{"compound": "rhombohedral Al4C3", "space_group": "R-3m", "system": "start: r²SCAN", "method": "G0W0 from r2SCAN", "minimum direct G0W0 band gap (r2SCAN starting point) [eV]": 3.12, "r2SCAN-based G0W0 direct–fundamental gap difference [eV]": 0.71}
{"compound": "Sc3RhSi3 (scandium rhodium silicide)", "space_group": "No. 62", "method": "r2SCAN", "compression modulus [GPa]": 127}
{"compound": "CoIn3", "space_group": "P42/mnm", "method": "r2SCAN+rVV10", "magnetization M [μB per atom]": 0.00}
{"compound": "LaAs5 (lanthanum arsenide)", "space_group": "No. 11", "method": "HSE06", "calculated minimum direct energy gap [eV]": 0.46, "calculated band gap with SOC [eV]": 0.46}
{"compound": "Cd4BeTe5 (cadmium beryllium telluride)", "space_group": "No. 82", "method": "r2SCANh", "volume [Å3/atom]": 32.0}
{"compound": "La3RuGe3 (lanthanum ruthenium germanide)", "space_group": "No. 12", "system": "(20-1)-oriented surface", "method": "r2SCAN", "r²SCAN adsorption energy E_ads of molecularly adsorbed CH4 [eV]": -0.16}
{"compound": "Ba2Ca2Bi2S", "space_group": "I4/mmm", "method": "r2SCAN+rVV10", "formation energy [eV per atom]": -1.57}
{"compound": "Y3Cu3Sb4 (yttrium copper antimonide)", "space_group": "No. 220", "method": "HSE06", "calculated minimum direct energy gap [eV]": 0.69, "calculated band gap with SOC [eV]": 0.50}
{"compound": "Hg3ZnTe4 (mercury zinc telluride)", "space_group": "No. 215", "method": "HSE06+D3", "calculated Eg [eV]": 0.61}
{"compound": "δ′-NbN", "method": "r2SCAN", "volume [Å3/atom]": 10.7, "experiment": "volume 10.55 Å³/atom (diffraction)"}
{"compound": "Y4C7 (yttrium carbide)", "space_group": "No. 14", "system": "(10-2)-oriented surface", "method": "RPBE", "remark": "on (10−2), next to C and Y", "RPBE activation energy for H2 dissociation from the gas phase [eV]": 0.37, "RPBE energy of the H2 dissociation transition state relative to the gas-phase molecule and clean surface [eV]": 0.37, "RPBE dissociative adsorption energy of H2 (adjacent fragments) [eV]": -0.42}
{"compound": "In2Mo3O12", "space_group": "Pbcn", "system": "interstitial Na", "method": "r2SCAN", "excess volume of the cell with one added Na atom over the pristine cell [Å^3]": -41.7, "Na-induced change in net cell magnetic moment (one atom added) [μ_B]": 1}
{"compound": "CaGa2Se4 (calcium gallium selenide)", "space_group": "No. 66", "method": "r2SCAN", "energy cost of the most favourable interchange of two atoms of different species [eV]": 3.25}
{"compound": "Tm2AlTe (thulium aluminum telluride)", "space_group": "No. 63", "method": "r2SCAN+rVV10", "formation energy [eV per atom]": -1.00}
{"compound": "Ag3Cu3P2S8", "space_group": "No. 1", "system": "interstitial H atom", "method": "r2SCAN, against HSE06's band edges", "donor ionization energy [eV]": 1.12, "deepest defect energy level (above the VBM or below the CBM, whichever is closer) [eV]": 1.12, "acceptor charge transition level referenced to the VBM [eV]": 1.21, "E_f(H_i⁺, EF = E_VBM) [eV]": 0.67}
{"compound": "Fe2CoGe (iron cobalt germanide)", "space_group": "No. 59", "method": "r2SCAN", "site magnetic moment (max.) [μ_B]": 2.78, "net magnetization [T]": 1.68, "spin polarization ratio at the Fermi energy (absolute value) [%]": 35, "energy change from FM to the most stable non-FM ordering [meV per magnetic atom]": 54, "experiment": "Fe2CoGe (F-43m): saturation moment per atom 1.25 μB (polycrystal, 5 K, SQUID magnetometry at 5 T)"}